Simulation summary

Compound & Space group & Case & experiment & Method & Calculated band gap [eV] \\
\hline
C$_{4}$H$_{16}$Cl$_{6}$N$_{2}$Pt & Immm & - & - & B3LYP & 3.95 \\
Al$_{3}$S$_{4}$ & Fd-3m & - & - & HISS & 0.00 \\
Ba$_{3}$MnBi$_{2}$O$_{9}$ & P-3m1 & - & - & DFT-r2SCAN & 0.00 \\
CdZnSSe & P6$_{3}$mc & (10-10) in-plane biaxial strain of -2% & Cd0.5Zn0.5S0.5Se0.5 (wurtzite, P63mc): band gap 2.45 eV (film, 300 K, optical transmission) & DFT-PBEsol & 1.11 \\
Y$_{2}$ZnIn & Imm2 & - & - & HSE12 & 0.00 \\
LaBi4ScO9 & Cm & - & - & DFT-HSE06 & 2.96 \\
double perovskite LiLa$_{2}$RuO$_{6}$ & - & [100] axis strained uniaxially by +2% & - & DFT-HSE06 & 2.29 \\
Rh3Zn2Sb & P-3m1 & -2.4% uniaxial strain along [11-20] & - & mBEEF & 0.00 \\
Ba$_{5}$SrTi$_{4}$O$_{14}$ & Amm2 & [001] axis strained uniaxially by -0.5% & - & DFT-PBEsol & 1.90 \\
Au$_{7}$Cu & I4/mmm & - & - & HISS & 0.00 \\
Hf$_{4}$ZrRh & P4/mmm & [001] axis strained uniaxially by +0.5% & - & MS2 & 0.00 \\
Y$_{3}$Pd$_{2}$Al & P4/mmm & - & - & DFT-HSE06 & 0.00 \\